Simulation summary

- AgMnO4 in P21/c, (010) surface, 12.5 Å film: r²SCAN+rVV10 E_vac − E_CBM 5.7 eV
- zinc blende InSb, Ru substituting for In, 1 in every 16 substituted: PBEsol (remark: doubtful: the moment doesn't fit the electron count, so bands are partly filled on this k-mesh) total magnetic moment per cell 0.750 μ_B, maximum atom-resolved spin moment 0.305 μ_B
- Mg₂GeSe₄ in No. 121: r2SCAN calculated largest eigenvalue gap in the neighborhood of the Fermi level 2.411 eV, calculated electronic gap between occupied and empty levels 2.411 eV; vs experiment: Mg2GeSe4 (orthorhombic, Pnma): band gap 2.02 eV (single crystal)
- CaV2O6 in C2/c, (001) surface, 11.1 Å film: HSE06 calculated energy band gap 4.3 eV
- HfGeO₄ in No. 113: WC (remark: doubtful: it includes the strain energy of another functional's geometry) ΔHf -2.5 eV/atom
- Pd3In in Pmmn: HSE06 (remark: doubtful: it includes the strain energy of another functional's geometry) ΔHf -0.6 eV/atom; vs experiment: Pd3In (I4/mmm): formation enthalpy -212.6 kJ/mol (powder, 320 K, liquid-tin solution calorimetry)
- Ti₅Te (100) surface in No. 65, film 6.0 angstroms in thickness: MVS density of states N(E) averaged over approximately EF ± 0.2 eV 1.210 states/eV per atom
- Cd₅HgS₂Te₄ in No. 156, Bi substituting for Te (site 4 of 4), 1 in every 12 substituted: PBEsol+D3 (remark: doubtful) total magnetic moment per cell 0.456 μ_B, maximum atom-resolved spin moment 0.062 μ_B
- Hf₃SnS₄Se₄ in No. 156, Br substituting for S (site 2 of 4), 1 in every 12 substituted: rev-vdW-DF2 energy of substitution 0.3 eV
- spinel Ni₂GeO₄, Be substituting for Ni, 1 in every 8 substituted: DD-RSH-CAM calculated largest eigenvalue gap in the neighborhood of the Fermi level 4.559 eV, calculated electronic gap between occupied and empty levels 4.559 eV, total magnetic moment per cell 14 μ_B, maximum atom-resolved spin moment 1.833 μ_B
- IrB in P-6m2, (11-20) surface, 7.5 Å film: r2SCAN density of states N(E) averaged over approximately EF ± 0.2 eV 0.440 states/eV per atom
- MnSnSb2O8 in Cmmm, neutral O vacancy (next to 1 Mn, 1 Sb and 1 Sn), 24-atom cell, from the pure elements: PBEsol (remark: not the ground state) formation energy E_f 3.1 eV
- LaCu₄P₃ in No. 123, neutral P antisite on the Cu site, relative to the pure elements, supercell of 32 atoms: HSE06 (remark: doubtful: it includes the strain energy of another functional's geometry) formation energy E_f 0.9 eV
- Co₆BSnPb in No. 216: PBEsol net spin moment 0.3 μ_B/atom
- Tl₂PdHgCl₆ in No. 12: rSCAN (remark: doubtful) electron band mass 1.98 m0
- Nb3AsP2 in Fdd2, (010) surface, 10.7 Å film: BEEF-vdW (remark: doubtful: it includes the strain energy of another functional's geometry) E_surf 2.0 J/m^2
- RhPt₂Zn₄ in No. 139, neutral vacant Rh site, calculated in a cell of 28 atoms: r2SCAN density of states N(E) averaged over approximately EF ± 0.4 eV 0.331 states/eV per atom
- RuSnSe in No. 14: PET-OMAD-S (machine-learned potential) minimum optical phonon frequency ω_min at the Γ point (imaginary modes negative) 70.30 cm-1
- FeAl₆ in No. 63, Sn substituting for Fe, doped with 16.7% tin: r2SCAN density of states N(E) averaged over approximately EF ± 0.4 eV 0.392 states/eV per atom
- BaCuSn in C2/m, (110) surface, 12.4 Å film: HSE06 E_vac − EF 2.5 eV
- Sc₃Zr₃MnAs₂ in No. 157, neutral Mn antisite on the As site, relative to the pure elements, supercell of 27 atoms: r2SCAN (remark: doubtful: it includes the strain energy of another functional's geometry) formation energy E_f 3.0 eV
- Cu5In in Cmmm, (100) surface, 7.6 Å film: r²SCAN+SOC E_surf 1.4 J/m^2
- Pb₅CdSe₃Te₃ in No. 156, neutral vacant Te site (site 1 of 3), calculated in a cell of 36 atoms: TASK calculated electronic gap between occupied and empty levels 0.585 eV
- Ag₂ZnSnS₄ in No. 121, Mg substituting for Sn, 1 in every 4 substituted: DD-PBE0 calculated electronic gap between occupied and empty levels 0.000 eV, maximum atom-resolved spin moment 0.156 μ_B
- Fr₄IrO₄ in No. 12, neutral vacant Ir site, relative to the pure elements, supercell of 36 atoms: MS1 (remark: not the ground state; doubtful: it includes the strain energy of another functional's geometry) formation energy E_f 5.0 eV
- Hf₂TaS₅Te in No. 8, two-dimensional structure, 2-layer slab: MS-PBEl density of states N(E) averaged over approximately EF ± 0.2 eV 0.337 states/eV per atom
- Ti₂NiZn₅ in No. 139: r²SCAN+rVV10 density of states N(E) averaged over approximately EF ± 0.4 eV 0.622 states/eV per atom
- V₃SiGe₅ in No. 5: PET-OMat-S (machine-learned potential) G_VRH 97.94 GPa, E_VRH 237.9 GPa, maximum zone-centre vibrational frequency of the computational cell 348.9 cm-1, energy relative to the composition-weighted average of VSi₂ and VGe₂ in their P6422 forms 19.76 meV per atom, Hill-averaged Poisson ratio 0.214, isotropic aggregate VP 6.236 km/s
- PtCu3 in I4/mmm, (100) surface, 3.7 Å film: rev-vdW-DF2 E_vac − EF 5.3 eV
- Ru₂Cu₃Al₅ in No. 12: r2SCAN average nearest-neighbor distance around Ru (CN = 12) 2.664 Å
- InNiO₃ in No. 161: HSE06 maximum atom-resolved spin moment 1.207 μ_B
- LaZnSi in I41md: AM05 density of states N(E) averaged over approximately EF ± 0.2 eV 0.732 states/eV per atom